Task: estimate the r2SCAN+rVV10 result for AuCsS2Se [C2/c].
Answer: electron m* at 7° relative to the a–b plane normal 0.44 mₑ, me*[010] 0.67 mₑ and effective mass mn* for electrons 7° away from the a axis 0.81 mₑ

Q: What does DFT (r2SCAN) give for Mg5Pd2 [P6_3/mmc]?
A: The formation enthalpy is -0.47 eV atom⁻¹.
Measurements on it find a formation enthalpy of -328 kJ/mol (Mg5Pd2 intermetallic, 298 K, solution calorimetry in liquid Al).

Q: What does DFT (r2SCAN) give for Ag3Sn4Sr2Zn [P-4m2]?
A: The formation enthalpy is -0.38 eV atom⁻¹.

Q: What does DFT (r2SCAN) give for AlCu4Zr5 [P4/mmm]?
A: The density of states at the Fermi energy is 0.60 per eV per atom.

Task: estimate the r2SCAN+rVV10 shifted to the HSE06 gap result for Tl2PrBiS4 [P2/m].
Answer: refractive index at 589 nm in a direction 13° from the a axis 3.49, n at 589 nm along the indicatrix axis 31° from the crystallographic c axis 3.63 and refractive index nb at 589 nm 3.64

Q: What does DFT (r2SCAN) give for Sr2NH [Fd-3m]?
A: The first-neighbor distance r(Sr–N) is 2.59 Å and the first-neighbor distance r(Sr–H) is 2.82 Å.

Task: estimate the r2SCAN+rVV10 result for C6H4BrN3O4 [P2_1/c].
Answer: EFG tensor eigenvalue Vzz for Br 78.8 ×10²¹ V/m², EFG asymmetry parameter η at the Br site 0.07, magnitude of the Br quadrupole coupling constant 588 MHz and highest nuclear quadrupole resonance frequency of bromine 294 MHz

Q: What does DFT (r2SCAN) give for Ag6F12Rh [R-3]?
A: The partial DOS of Ag 4d states at EF per eV and Ag atom is 0.53, the partial DOS of Rh 4d states at EF per eV and Rh atom is 0.79 and the partial DOS of F 2p states at EF per eV and F atom is 0.14.

Q: What does DFT (r2SCAN) give for HfPd4Pt3 [Immm]?
A: The absorption cross section per unit volume of a small sphere in water from 400 to 700 nm is 13 μm²/μm³ and the absorption cross section per unit volume of a small sphere in water from 700 to 1350 nm is 3.5 μm²/μm³.

Task: estimate the DFT (r2SCAN) result for Ca3Cu2Sn4 [C2/m].
Answer: mean Bader charge on calcium atoms 1.36 e, mean Bader charge on copper atoms -0.38 e and mean Bader charge on tin atoms -0.83 e

Task: estimate the r2SCAN+U+rVV10 result for AgCaCl5Co [C2/c].
Answer: energy above hull (E_hull) 81 meV/atom and density 3.10 g/cm³

Task: estimate the r2SCAN+rVV10 result for Fr4AmO4 [C2/m].
Answer: me*[010] 1.6 mₑ and effective mass mn* for electrons 8° away from the a axis 14 mₑ

Task: estimate the DFT (r2SCAN) result for NbRh4Ti3 [Pmma].
Answer: density of states at the Fermi energy 0.89 per eV per atom

Q: What does DFT (r2SCAN) give for MnSb2Yb [P4/nmm]?
A: The shear modulus μ is 33.1 GPa, the Young modulus is 80.1 GPa, the Poisson coefficient is 0.21, the density is 7.90 g/cm³, the bulk modulus of elasticity is 44.4 GPa and the universal anisotropy index A^U is 0.26.

Task: estimate the r2SCAN shifted to the HSE06 gap result for Cs4GePbZn2 [Amm2].
Answer: refractive index in the long-wavelength limit 3.13, high-frequency dielectric constant ε∞ 9.78, refractive index at 589 nm 3.22, zero-frequency electronic birefringence Δn(0) 0.696, birefringence value (Δn) at λ = 589 nm 0.704 and absorption threshold for vertical transitions at α = 1 μm⁻¹ 1.12 eV

Task: estimate the DFT (r2SCAN) result for HfMg4Sc [P4/mmm].
Answer: shear modulus μ 36.1 GPa, Young modulus 88.2 GPa, Poisson coefficient 0.22, density 3.98 g/cm³, bulk modulus of elasticity 52.8 GPa and universal anisotropy index A^U 1.3

Task: estimate the DFT (r2SCAN) result for CrRu4Ti3 [P4/mmm].
Answer: maximum ρλ over the transport axes 42.6 ×10⁻¹⁶ Ω m²

Task: estimate the DFT (r2SCAN) result for Y12Ru6Bi [Im-3].
Answer: formation enthalpy -0.35 eV atom⁻¹

Task: estimate the r2SCAN+rVV10 result for LiS5Sn2U [Cmc2_1].
Answer: electron effective mass along [001] 7.3 mₑ, effective mass of electrons along the crystallographic a axis 16 mₑ and me*[010] 31 mₑ

Task: estimate the r2SCAN+rVV10 result for Sr2ZnBi2 [Cmc21].
Answer: E(VB) − E(VB−1) 0.00 eV

Q: What does r2SCAN+rVV10 give for As2CaMgSn [Cmc2_1]?
A: The C44 is 17.4 GPa, the C55 is 23.4 GPa and the C66 is 37.1 GPa.

Q: What does r2SCAN+rVV10 give for Bi3S6Sb [Cmc2_1]?
A: The computed min. direct gap (incl. SOC) is 0.98 eV.

Q: What does DFT (r2SCAN) give for Al2Ca2InPd5 [P4/mbm]?
A: The aluminum 3p occupation number per atom is 2.3 and the EF-referenced center of mass of the occupied Al 3p partial DOS is -3.36 eV.

Q: What does r2SCAN+rVV10 give for Br8Mg3Rb2 [C2/m]?
A: The formation enthalpy is -1.78 eV atom⁻¹.

Q: What does DFT (r2SCAN) give for Ag3NbO4 [C2/c]?
A: The E(VB) − E(VB−1) is 0.13 eV.

Task: estimate the r2SCAN+U+rVV10 result for (NH4)2MoCl6 [C2/m].
Answer: hole effective mass at 2° from the a* axis 10 mₑ, effective mass of holes in the b direction 12 mₑ and hole effective mass at 2° from the c axis 12 mₑ

Q: What does DFT (r2SCAN) give for FeNi2Rh [I-4m2]?
A: The lightness in the CIE L*a*b* color space is 85, the a* is -1, the CIELAB b* is 0.00 and the chroma C* is 1.

Task: estimate the DFT (r2SCAN) result for ScZrAg4 [P4/mmm].
Answer: magnitude of the Zr quadrupole coupling constant 14.4 MHz and highest nuclear quadrupole resonance frequency of zirconium 4.31 MHz

Q: What does DFT (r2SCAN) give for BaGa3Mg9 [C2/m]?
A: The shear modulus μ is 27.3 GPa, the Young modulus is 67.1 GPa, the Poisson coefficient is 0.23, the density is 3.20 g/cm³, the bulk modulus of elasticity is 41.4 GPa and the universal anisotropy index A^U is 0.24.

Task: estimate the DFT (r2SCAN) result for Ca3La3Pd4 [Amm2].
Answer: absorption cross section per unit volume of a small sphere in water from 400 to 700 nm 24 μm²/μm³ and absorption cross section per unit volume of a small sphere in water from 700 to 1350 nm 6.0 μm²/μm³

Task: estimate the DFT (r2SCAN) result for AlGaPd2Sr [P4/nmm].
Answer: partial DOS of Sr 4d states at EF per eV and Sr atom 0.45, partial DOS of Pd 4d states at EF per eV and Pd atom 0.20, partial DOS of Ga 4s states at EF per eV and Ga atom 0.048, partial DOS of Ga 4p states at EF per eV and Ga atom 0.61 and partial DOS of Al 3p states at EF per eV and Al atom 0.49

Q: What does r2SCAN+U+rVV10 give for Cl6CuRb2V [P-3m1]?
A: The NV (300 K) is 1.1e+21 per cm³, the energy separation to the next valence band of the same spin is 0.00 eV and the absolute energy difference between the majority- and minority-spin VBMs is 0.11 eV.